First-principles data

crystal, symmetry, system, method, remark, result, observed
InS2Ta, No. 187, -, GGA-PBEsol, doubtful: two programs disagree under PBEsol, ρ(300 K) 38.8 micro-ohm cm, -
CuHfSi2, No. 129, (001) plane strained biaxially by -2.4%, HSE06 hybrid DFT, -, frequency of the lowest Γ-point optical mode (negative values denote imaginary frequencies) 110.2 cm^-1, -
Al2IrRu3Ta2, No. 99, -, vdW-DF-cx, doubtful: it includes the strain energy of another functional's geometry, E_f -0.65 eV atom⁻¹, -
rock salt scandium mononitride, -, +1.5% [111] uniaxial strain, r2SCAN meta-GGA, without LO-TO splitting, ω_max(Γ) 293 cm^-1, "ScN (Fm-3m): highest zone-centre phonon = 340.7 cm⁻¹ (film, spectroscopic ellipsometry)"
Ba2HgO3, No. 166, -, PET-OMat-S+D3(BJ) (machine-learned potential), -, Voigt–Reuss–Hill shear modulus 12.91 GPa; aggregate Young's modulus Y (VRH) 36.00 GPa; elastic stiffness c11 72.95 GPa; elastic stiffness c12 38.23 GPa; elastic stiffness c13 44.52 GPa; elastic stiffness c33 131.4 GPa, -
AlAuTe2, No. 122, -, GGA-PBEsol, without LO-TO splitting, ω_max(Γ) 307 cm^-1, -
Te (tellurium), No. 221, external pressure of 4.5 GPa, MS-PBEl, -, density of states N(E) averaged over approximately EF ± 0.2 eV 0.510 states/eV per atom; average electron speed at the Fermi level 16.82 10⁵ m/s; polarization-averaged intraband plasma energy 11.42 eV; (ρλ)_avg over directions 6.375 10⁻¹⁶ Ω m², -
In2SSe5Y2, No. 8, -4.5% [001] uniaxial strain, r2SCAN+D3(BJ), -, average volume per atom 27.7 Å^3/atom, -
F4LaO4Y3, No. 107, -, HSE06 hybrid DFT, -, calculated band-gap energy 6.31 eV, -
GaAlSb2, R3m, +1.2% biaxial strain in the (0001) plane, PET-MAD-S 1.6 (machine-learned potential), -, strain energy Es 2.830 meV per atom; half-trace of the in-plane stress tensor (compression negative) 1.266 GPa, -
half-Heusler CdLiSb, -, -, vdW-DF3-opt2, -, average volume per atom 24.7 Å^3/atom, -
Bi2In3O14Y3, No. 5, -, evGW@r2SCAN, -, calculated band-gap energy 2.76 eV, -